PET-OMAD-S (machine-learned potential) run on silver aluminate [No. 194] finished: V/N = 11.0 Å³/atom; vs expt.: volume = 11.09 Å³/atom (diffraction)
PET-MAD-S 1.6 (machine-learned potential) run on Mg₂SeTe [No. 122], 1.5 GPa finished: V/N = 28.8 Å³/atom
DFT (r2SCAN) run on SnHgCuAgTe₄ [No. 82], 8 GPa finished: V/N = 28.2 Å³/atom
DFT (PBEsol) run on Zn₃Hg₂MgS₆ [No. 8] finished: V/N = 21.6 Å³/atom